First-principles data

Li2Ag4CoO4 (P4_2/nmc) by PBE+U → maximum site-projected spin moment 2.710 Bohr magnetons
Sr3IrMnO7 (I4mm) by PBE+U → maximum site-projected spin moment 3.450 Bohr magnetons
Co2RhNiP2 (P-62m), -1% uniaxial deformation along [0001] by PBE → maximum site-projected spin moment 0.392 Bohr magnetons, E_strained − E_unstrained 0.179 meV atom⁻¹, σ (uniaxial, tension positive) -0.675 GPa
cesium hexachlororuthenate(IV) (Fm-3m), +1.5% uniaxial deformation along [001] by PBEsol → maximum site-projected spin moment 1.373 Bohr magnetons, E_strained − E_unstrained 0.130 meV atom⁻¹, σ (uniaxial, tension positive) 0.205 GPa
Sc6Ni16Si7 (Fm-3m) by PBE → maximum site-projected spin moment 0.000 Bohr magnetons
K6TiMn2F18 (P-3m1) by r2SCAN → maximum site-projected spin moment 2.830 Bohr magnetons
CsPtFeF5 (Imma) by r2SCAN → maximum site-projected spin moment 3.720 Bohr magnetons
Cs2Ni3HfF12 (R-3m) by PBE+U → maximum site-projected spin moment 1.840 Bohr magnetons
Sr5Ta2V2O15 (P-3m1) by r2SCAN → maximum site-projected spin moment 0.000 Bohr magnetons
MnWO4 (P2/c) by PBE+U → maximum site-projected spin moment 4.620 Bohr magnetons [experimental value: ordered moment 4.6 μB (for Mn, at a low temperature, by neutron powder diffraction, on a polycrystal)]
CsGdGeS4 (P2_12_12_1) by PBE+U → maximum site-projected spin moment 6.870 Bohr magnetons
VBrCl (Cm), +1% strain along [100], no Poisson relaxation by PBE+D3(BJ) → maximum site-projected spin moment 2.338 Bohr magnetons, E_strained − E_unstrained 0.405 meV atom⁻¹, σ (uniaxial, tension positive) 0.577 GPa
Na2NiTiO4 (P2/m) by PBE → maximum site-projected spin moment 1.552 Bohr magnetons
CdMnTe2 (P3m1), at 1.5 GPa by PBEsol → maximum site-projected spin moment 4.236 Bohr magnetons
Sr2TiMnO6 (Fm-3m) by PBEsol+U (remark: not the ground state) → maximum site-projected spin moment 2.632 Bohr magnetons
FeAl3O6 (Pc) by r2SCAN → maximum site-projected spin moment 4.090 Bohr magnetons